Computed values

When AuBiO2 (space group P21/m) is calculated with r2SCAN+D3(BJ), the bulk modulus B$_0$ is 70 GPa.
When Cs$_4$AsI (space group Imma) is calculated with PET-MAD-S 1.6 (machine-learned potential), the bulk modulus B$_0$ is 8 GPa.
We ran MACE-MPA-0 (machine-learned potential) on Pt$_2$Li$_3$ (space group I4/mmm) (remark: doubtful: it relaxed to a cell whose proportions differ from the given one's by over 8%) and found that its bulk modulus B$_0$ is 56 GPa.
We ran PET-OMAD-S (machine-learned potential) on ScIn$_2$Al$_2$Sb$_5$ (space group R3m) and found that its bulk modulus B$_0$ is 46 GPa.
We ran PET-OMAD-S (machine-learned potential) on MgZn$_2$HgSe$_4$ (space group Ama2) and found that its bulk modulus B$_0$ is 54 GPa.
When Mg$_4$Sc$_5$Ni (space group P4/mmm) is calculated with MACE-MPA-0 (machine-learned potential), the bulk modulus B$_0$ is 52 GPa.
When Co$_4$AgRu$_5$ (space group P4/mmm) is calculated with PET-OMat-S (machine-learned potential), the bulk modulus B$_0$ is 209 GPa.
When RuNi2Cu2 (space group Imm2) is calculated with MACE-MPA-0 (machine-learned potential), the bulk modulus B$_0$ is 174 GPa.
We ran DFT-HSE06 on CsAgO (space group I4/mmm) and found that its bulk modulus B$_0$ is 23 GPa.
When Gd2S3-type scandium oxide (space group Pnma) is calculated with DFT-PBEsol, the bulk modulus B$_0$ is 187 GPa. When Sc2O3 (Ia-3) is measured, the bulk modulus is 198 GPa (single crystal, equation of state).
We ran DFT-PBEsol on CsMg$_2$Cd$_2$As$_3$ (space group P4mm) and found that its bulk modulus B$_0$ is 30 GPa.
We ran GFN1-xTB (tight binding) on Al$_4$NP$_2$As (space group Pm) and found that its bulk modulus B$_0$ is 71 GPa.
When CdAuSb (space group P63mc) is calculated with MACE-MPA-0 (machine-learned potential), the bulk modulus B$_0$ is 58 GPa.
When CaCu4P2 (space group Cmmm) is calculated with PET-MAD-S 1.6 (machine-learned potential), the bulk modulus B$_0$ is 78 GPa.
We ran DFT-PBEsol on LiMgPtBi (space group F$\bar{4}$3m) and found that its bulk modulus B$_0$ is 82 GPa.
We ran rVV10 on MnMoS4Cl (space group P4/nmm) and found that its bulk modulus B$_0$ is 30 GPa.
We ran DFT-r2SCAN on YRhH$_6$ (space group R$\bar{3}$m) and found that its bulk modulus B$_0$ is 82 GPa.
We ran rVV10 on ZrTaSTe$_3$ (space group P3m1) and found that its bulk modulus B$_0$ is 34 GPa.
When PdCo2Ge2 (space group P4/mbm) is calculated with MACE-MPA-0 (machine-learned potential), the bulk modulus B$_0$ is 155 GPa.
We ran MACE-MPA-0 (machine-learned potential) on LaLuPBi (space group R3m) and found that its bulk modulus B$_0$ is 67 GPa.
We ran DFT-PBEsol on EuCd$_2$ (space group Imma) and found that its bulk modulus B$_0$ is 40 GPa.
When Eu$_2$O$_2$Te (space group P$\bar{3}$m1) is calculated with MACE-MPA-0 (machine-learned potential), the bulk modulus B$_0$ is 61 GPa.
When Cs$_2$KMoF$_6$ (space group Fm$\bar{3}$m) is calculated with optPBE-vdW, the bulk modulus B$_0$ is 37 GPa.
When Mn7Pb (space group Fm-3m) is calculated with PET-OMat-S (machine-learned potential), the bulk modulus B$_0$ is 148 GPa.